According to r²SCAN, ScCoCuSn (F-43m, No. 216) has a lattice constant a of 6.261 Å, a theoretical density of 7.744 g/cm^3 and a mean nearest-neighbour (NN) spacing of 2.711 Å. According to r2SCAN+D3(BJ), AgC4N3 (Ima2, No. 46) (+0.8% biaxial strain parallel to (010)) has a lattice constant a of 7.904 Å, a b of 9.354 Å, a unit-cell edge length c of 6.437 Å, a theoretical density of 2.763 g/cm^3, a mean nearest-neighbour (NN) spacing of 1.314 Å and a minimum first-shell distance around Ag of 2.119 Å. In experiments on AgC4N3 (Ima2), a = 8.008, b = 10.072, c = 6.228 Å (single crystal, 250 K, single-crystal X-ray diffraction, on the paper's own axes). According to r²SCAN, Ta2B (I4/mcm, No. 140) has a lattice constant a of 5.790 Å, a unit-cell edge length c of 4.873 Å, a theoretical density of 15.15 g/cm^3, a mean nearest-neighbour (NN) spacing of 2.464 Å, a minimum first-shell distance around B of 2.436 Å and a longest B–neighbour distance in the first coordination sphere of 2.477 Å. As measured, it has a = 5.778, c = 4.864 Å (CuAl2 type, X-ray diffraction) and a density of 15.2 g/cm³ (tetragonal). At the GGA-PBEsol level, HfZrO4 (I41/a) (-1% biaxial strain in the (001) plane) shows a lattice constant a of 4.998 Å, a unit-cell edge length c of 10.35 Å, a theoretical density of 8.571 g/cm^3, a mean nearest-neighbour (NN) spacing of 2.050 Å, a minimum first-shell distance around Hf of 2.047 Å and a longest Hf–neighbour distance in the first coordination sphere of 2.047 Å. At the r²SCAN level, Ca3Ga4Si2 (C2/m, No. 12) shows a lattice constant a of 11.40 Å, a b of 4.150 Å, a unit-cell edge length c of 8.424 Å, a theoretical density of 3.827 g/cm^3, a mean nearest-neighbour (NN) spacing of 2.657 Å and a lattice parameter β (conventional cell) of 97.54 degrees. At the HSE06+D3 level, AgCN (R3m) (-1% biaxial strain in the (11-20) plane) shows a lattice constant a of 6.290 Å, a unit-cell edge length c of 5.185 Å, a theoretical density of 3.713 g/cm^3, a mean nearest-neighbour (NN) spacing of 1.438 Å, a minimum first-shell distance around C of 1.157 Å and a longest C–neighbour distance in the first coordination sphere of 1.157 Å. When unstrained AgCN (R3m) is measured, the density is 3.95 g/cm³ (given as specific gravity). When unstrained AgCN (trigonal, R3m) is measured, a = 6.005, c = 5.257 Å. According to r²SCAN, Ba4Co4SiGe3 (I4mm, No. 107) (+1% biaxial strain parallel to (001)) has a lattice constant a of 5.706 Å, a unit-cell edge length c of 20.09 Å, a theoretical density of 5.233 g/cm^3, a mean nearest-neighbour (NN) spacing of 2.631 Å, a minimum first-shell distance around Ge of 2.338 Å and a longest Ge–neighbour distance in the first coordination sphere of 2.340 Å. At the GGA-PBEsol level, SrMnRhAs2 (F222, No. 22) shows a lattice constant a of 5.654 Å, a b of 5.656 Å, a unit-cell edge length c of 11.92 Å, a theoretical density of 6.887 g/cm^3 and a mean nearest-neighbour (NN) spacing of 2.584 Å. According to HSE, RbMgBiCl6 (P312, No. 149) has a lattice constant a of 6.844 Å, a unit-cell edge length c of 7.274 Å, a theoretical density of 2.991 g/cm^3, a mean nearest-neighbour (NN) spacing of 2.634 Å, a minimum first-shell distance around Mg of 2.521 Å and a longest Mg–neighbour distance in the first coordination sphere of 2.521 Å. At the GGA-PBEsol level, CoGe2 (C2/m, No. 12) shows a lattice constant a of 8.367 Å, a b of 3.341 Å, a unit-cell edge length c of 7.005 Å, a theoretical density of 8.030 g/cm^3, a mean nearest-neighbour (NN) spacing of 2.391 Å and a lattice parameter β (conventional cell) of 120.4 degrees. In the lab, CoGe2 (face-centered orthorhombic) shows a density of 7.5 g/cm³. At the rev-vdW-DF2 level, WSe3 (P4/mbm, No. 127) shows a lattice constant a of 11.98 Å, a unit-cell edge length c of 3.881 Å, a theoretical density of 5.018 g/cm^3, a mean nearest-neighbour (NN) spacing of 2.312 Å and a d_min(W–any atom) of 2.270 Å. At the r²SCAN level, Ni3Cu3Ga2 (Pmmm) (+1.5% biaxial strain in the (010) plane) shows a lattice constant a of 3.669 Å, a b of 3.613 Å, a unit-cell edge length c of 7.024 Å, a theoretical density of 9.028 g/cm^3, a mean nearest-neighbour (NN) spacing of 2.506 Å and a minimum first-shell distance around Cu of 2.509 Å. At the r2SCAN+D3(BJ) level, ZrTiTe6 (P-1) shows a lattice constant a of 7.011 Å, a b of 7.035 Å, a unit-cell edge length c of 10.81 Å, a theoretical density of 6.636 g/cm^3 and a mean nearest-neighbour (NN) spacing of 2.836 Å. At the r²SCAN level, Mn2Co3Si (P63/mmc) shows a lattice constant a of 4.706 Å, a unit-cell edge length c of 7.611 Å, a theoretical density of 7.160 g/cm^3 and a mean nearest-neighbour (NN) spacing of 2.449 Å. According to r²SCAN, Ta2Nb9 (C2/m, No. 12) (ε_[001] = +1.5%, uniaxial) has a lattice constant a of 13.63 Å, a b of 4.635 Å, a unit-cell edge length c of 7.287 Å, a theoretical density of 10.02 g/cm^3, a mean nearest-neighbour (NN) spacing of 2.839 Å and a minimum first-shell distance around Nb of 2.834 Å. At the r²SCAN level, wadsleyite (Mg2SiO4) (+3.6% biaxial strain parallel to (001)) shows a lattice constant a of 5.899 Å, a b of 11.84 Å, a unit-cell edge length c of 8.030 Å, a theoretical density of 3.333 g/cm^3, a mean nearest-neighbour (NN) spacing of 1.796 Å and a minimum first-shell distance around Si of 1.650 Å. Measurements on Mg2SiO4 (Imma) find a = 5.694, b = 11.46, c = 8.256 Å (diffraction, on the paper's own axes). Measurements on unstrained Mg2SiO4 (wadsleyite, Imma) find a density of 3.474 g/cm³. At the HSE level, Al2Ga2S5Se (C2, No. 5) shows a lattice constant a of 10.69 Å, a b of 6.113 Å, a unit-cell edge length c of 6.669 Å, a theoretical density of 3.966 g/cm^3, a mean nearest-neighbour (NN) spacing of 2.386 Å and a lattice parameter β (conventional cell) of 123.8 degrees. At the r²SCAN level, Cs4Li3AgTi2Te8 (C2, No. 5) (+1% biaxial strain parallel to (001)) shows a lattice constant a of 13.36 Å, a b of 13.53 Å, a unit-cell edge length c of 8.190 Å, a theoretical density of 4.365 g/cm^3, a mean nearest-neighbour (NN) spacing of 2.948 Å and a minimum first-shell distance around Te of 2.621 Å. At the GGA-PBEsol level, L10 CoPt (-1.5% biaxial strain parallel to (001)) shows a lattice constant a of 2.615 Å, a unit-cell edge length c of 3.723 Å, a theoretical density of 16.56 g/cm^3, a mean nearest-neighbour (NN) spacing of 2.615 Å, a minimum first-shell distance around Pt of 2.615 Å and a longest Pt–neighbour distance in the first coordination sphere of 2.624 Å. In experiments on unstrained CoPt (P4/mmm), a = 2.691, c = 3.684 Å (diffraction). In experiments on unstrained CoPt (phase not stated), the density is 15.74 g/cm³ (annealed, partially ordered). According to rVV10, C5H16N2O10P2 (P-1, No. 2) (at p = 2 GPa) has a lattice constant a of 6.716 Å, a b of 9.304 Å, a unit-cell edge length c of 10.32 Å, a theoretical density of 1.891 g/cm^3, a mean nearest-neighbour (NN) spacing of 1.144 Å and a minimum first-shell distance around O of 0.982 Å. According to r²SCAN, NbPt8 (I4/mmm, No. 139) has a lattice constant a of 8.411 Å, a unit-cell edge length c of 3.934 Å, a theoretical density of 19.73 g/cm^3 and a mean nearest-neighbour (NN) spacing of 2.753 Å. At the r²SCAN level, Cu2InAlSe4 (Aem2, No. 39) shows a lattice constant a of 8.073 Å, a b of 8.094 Å, a unit-cell edge length c of 11.33 Å, a theoretical density of 5.246 g/cm^3 and a mean nearest-neighbour (NN) spacing of 2.422 Å. At the GGA-PBEsol level, rutile VO2 shows a lattice constant a of 4.540 Å, a unit-cell edge length c of 2.807 Å, a theoretical density of 4.762 g/cm^3 and a mean nearest-neighbour (NN) spacing of 1.907 Å. When it is measured, a = 4.54 Å (rutile, X-ray diffraction) and the density is 4.65 g/cm³ (tetragonal, theoretical density). At the r²SCAN level, LaTiNO2 (I212121, No. 24) (+1% biaxial strain parallel to (001)) shows a lattice constant a of 5.671 Å, a b of 5.688 Å, a unit-cell edge length c of 7.732 Å, a theoretical density of 6.199 g/cm^3, a mean nearest-neighbour (NN) spacing of 2.091 Å and a minimum first-shell distance around N of 1.946 Å.